DFT results

formula  symmetry  system  functional  cell volume per atom [Å³/atom]  experiment
GaInO3 II  -  -  DFT (PBEsol)  12  volume = 11.42 Å³/atom (diffraction)
C5GeSi5Sn  R3  -1% (0001) biaxial strain  DFT (PBE)  13  -
Fe4Ge7Sn  Amm2  +2% (100) biaxial strain  SevenNet-l3i5 (machine-learned potential)  15  -
BrCa2P  P-6m2  -  r2SCAN meta-GGA  32  -
Mo3NbS8  P-6m2  -  r2SCAN+D3(BJ)  18  -
LaPbSc  I4/mmm  -  DFT (PBEsol)  29  -
In2N5Sc3  I4/mmm  -3% (001) biaxial strain  PET-OMat-S (machine-learned potential)  12  -
TcW3  Pm-3n  -  DFT (PBEsol)  15  -